{"compound": "tungstia (WO₃)", "space_group": "P4/nmm", "method": "GGA-PBEsol", "remark": "doubtful", "average nearest-neighbour interatomic distance [Å]": 1.823, "minimum pair distance r_min around W sites [Å]": 1.748}
{"compound": "omega-phase titanium", "experimental value": "bulk modulus 107 GPa (equation of state from high pressure-temperature diffraction)", "method": "GGA-PBEsol", "K0 [GPa]": 120}
{"compound": "CdZnS₂", "space_group": "R3m", "method": "GGA-PBE", "V/N [A^3/atom]": 23}
{"compound": "CdZnSn₂O₆", "space_group": "R3", "method": "GGA-PBE", "V/N [A^3/atom]": 13}
{"compound": "niobium disilicide (NbSi₂)", "space_group": "Fm-3m", "experimental value": "NbSi2 (P6222): formation enthalpy -32.1 kcal/mol (298 K)", "method": "GGA-PBE", "enthalpy of formation [eV/atom]": 0.3}
{"compound": "PbSn₄Te₅", "space_group": "I4/mmm", "system": "+2% uniaxial deformation along [100]", "method": "PET-MAD-S 1.6 (machine-learned potential)", "V/N [A^3/atom]": 33}
{"compound": "PbMgSSe", "space_group": "Amm2", "method": "rev-vdW-DF2", "density ρ [g cm⁻³]": 5.725, "average nearest-neighbour interatomic distance [Å]": 2.688, "a-axis length [Å]": 4.191, "b-axis length [Å]": 4.010, "length of lattice vector c [Å]": 11.82, "average Mg-site bond length (5 nearest neighbors) [Å]": 2.833}
{"compound": "silver indium disulfide (AgInS₂)", "space_group": "I-42d", "system": "in the AgInSe₂ lattice", "experimental value": "unstrained AgInS2 (chalcopyrite, I-42d): band gap 1.9 eV (298 K, low-temperature form)", "method": "r2SCAN+D3(BJ)", "theoretical E_gap [eV]": 0.7}
{"compound": "Na₂Cu₂TeO₆", "space_group": "C2/m", "system": "+1.5% strain along [001], no Poisson relaxation", "method": "GGA-PBEsol", "average nearest-neighbour interatomic distance [Å]": 2.013, "shortest Cu–X distance (X in the first shell) [Å]": 1.957, "distance from Cu to its farthest first-shell neighbor [Å]": 1.981}
{"compound": "zirconium titanate (ZrTiO₄)", "space_group": "Cm", "experimental value": "ZrTiO4 (alloy, Pbcn): band gap 3.65 eV (diffuse reflectance at room temperature)", "method": "AM05", "theoretical E_gap [eV]": 2.9}
{"compound": "dicopper sulfide (Cu₂S)", "space_group": "P4₃2₁2", "system": "+1% strain along [110], no Poisson relaxation", "method": "PET-OMat-S (machine-learned potential)", "softest optical mode frequency at q = 0 (negative if unstable) [1/cm]": 49.38}
{"compound": "cattierite (cobalt disulphide)", "experimental value": "ordered moment 0.882 μB (pyrite type, single crystal, for Co, 20 K, unpolarised neutron diffraction)", "method": "LAK", "near-Fermi-level density of states (DOS, window half-width ≈ 0.4 eV) [states/eV per atom]": 0.324, "near-EF spin polarization [%]": 99.99, "largest atomic spin magnetic moment [μ_B]": 1.104}
{"compound": "YScAl₂P₄", "space_group": "R-3m", "method": "PET-OMAD-S (machine-learned potential)", "Hill-averaged shear modulus GH [GPa]": 50.90, "polycrystalline Young's modulus (Hill) [GPa]": 130.2, "elastic tensor component C11 [GPa]": 167.9, "elastic tensor component C12 [GPa]": 59.93, "elastic tensor component C13 [GPa]": 65.80, "elastic tensor component C33 [GPa]": 162.5}
{"compound": "Fe3CoPdNi", "space_group": "P4mm", "method": "GGA-PBEsol", "a-axis length [Å]": 2.623, "length of lattice vector c [Å]": 10.19, "density ρ [g cm⁻³]": 9.275, "average nearest-neighbour interatomic distance [Å]": 2.472}
{"compound": "laitakarite (Bi4Se3)", "space_group": "R-3m", "system": "-0.8% biaxial strain in the (0001) plane", "experimental value": "unstrained Bi4Se3 (hexagonal axes, R-3m): a = 4.27, c = 40 Å (single crystal, X-ray diffraction)", "method": "PBE+D3(BJ)", "a-axis length [Å]": 4.242, "length of lattice vector c [Å]": 39.91, "density ρ [g cm⁻³]": 8.592, "average nearest-neighbour interatomic distance [Å]": 2.954, "shortest Bi–X distance (X in the first shell) [Å]": 2.892, "distance from Bi to its farthest first-shell neighbor [Å]": 3.416}
{"compound": "Li₂MgPb", "space_group": "P6₃/mmc", "experimental value": "Li2MgPb (Fm-3m): volume 19.49 Å³/atom (diffraction)", "method": "GGA-PBEsol", "V/N [A^3/atom]": 23}
{"compound": "ScGa₂AlN₄", "space_group": "P-42m", "method": "PET-MAD-S 1.6 (machine-learned potential)", "K0 [GPa]": 179}
{"compound": "NaCoBiO₄", "space_group": "P4₃22", "method": "r²SCAN", "largest atomic spin magnetic moment [μ_B]": 2.700}
{"compound": "YLuTa₂O₈", "space_group": "P2", "method": "GGA-PBEsol", "orientationally averaged effective hole mass (harmonic average) [m0]": 1.893}
{"compound": "Hf₂Zr₂S₃Se₅", "space_group": "P3m1", "system": "+3% biaxial (0001) strain at constant perpendicular cell length", "method": "MACE-MPA-0+D3(BJ) (machine-learned potential)", "strain energy [meV per atom]": 17.52, "avg. in-plane stress (+ = tension) [GPa]": 3.743}
{"compound": "O3-NaRhO₂", "system": "-0.75% (0001) biaxial strain", "experimental value": "unstrained NaRhO2 (R-3m): volume 10.75 Å³/atom (diffraction)", "method": "PET-OMat-S (machine-learned potential)", "V/N [A^3/atom]": 11}
{"compound": "Mn₂SeSO₈", "space_group": "Amm2", "method": "GGA-PBEsol", "electron band mass [m0]": 1.25}
{"compound": "BaCaNb₂O₆", "space_group": "P4/mmm", "method": "r²SCAN", "enthalpy of formation [eV/atom]": -3.1}
{"compound": "HfZrCN", "space_group": "Pm", "system": "+1% uniaxial deformation along [010]", "method": "GGA-PBEsol", "a-axis length [Å]": 5.599, "b-axis length [Å]": 3.276, "length of lattice vector c [Å]": 10.72, "density ρ [g cm⁻³]": 10.14, "average nearest-neighbour interatomic distance [Å]": 2.274, "shortest C–X distance (X in the first shell) [Å]": 2.266}
{"compound": "Ga₃AlP₂As₂", "space_group": "Fmm2", "method": "GFN1-xTB (tight binding)", "ΔE relative to the Pmm2 configuration [meV per atom]": -7.770}
{"compound": "CoNi₃", "space_group": "R-3m", "method": "PET-OMat-S (machine-learned potential)", "Hill-averaged shear modulus GH [GPa]": 97.13, "polycrystalline Young's modulus (Hill) [GPa]": 250.4, "elastic tensor component C11 [GPa]": 357.7, "elastic tensor component C12 [GPa]": 133.5, "elastic tensor component C13 [GPa]": 103.9, "elastic tensor component C33 [GPa]": 379.6}
{"compound": "B₈N₇P", "space_group": "Cm", "method": "GGA-PBE", "a-axis length [Å]": 8.809, "b-axis length [Å]": 2.646, "length of lattice vector c [Å]": 9.232, "density ρ [g cm⁻³]": 3.379, "average nearest-neighbour interatomic distance [Å]": 1.591, "∠(a, c) of the conventional cell [degrees]": 100.1}
{"compound": "Li₂AgCl₃", "space_group": "Immm", "system": "+2.4% biaxial (100) strain at constant perpendicular cell length", "method": "GGA-PBEsol", "strain energy [meV per atom]": 5.361, "avg. in-plane stress (+ = tension) [GPa]": 2.064}
{"compound": "AgCuBr₂", "space_group": "R3m", "system": "+1.5% uniaxial deformation along [0001]", "method": "GFN1-xTB (tight binding)", "V/N [A^3/atom]": 28}
{"compound": "BaSrGa4", "space_group": "Pmmm", "method": "MACE-MPA-0 (machine-learned potential)", "enthalpy of formation [eV/atom]": -0.5}
{"compound": "ThAu", "space_group": "Cmcm", "system": "+0.5% (001) biaxial strain", "method": "GGA-PBEsol", "near-Fermi-level density of states (DOS, window half-width ≈ 0.2 eV) [states/eV per atom]": 1.063, "average Fermi velocity [10⁵ m/s]": 3.343, "strain energy [meV per atom]": 0.407, "avg. in-plane stress (+ = tension) [GPa]": 0.564}
{"compound": "SrMg₂CO", "space_group": "P3m1", "system": "-2.4% biaxial (10-10) strain at constant perpendicular cell length", "method": "GGA-PBEsol", "remark": "without LO-TO splitting", "ω_max(Γ) [1/cm]": 524}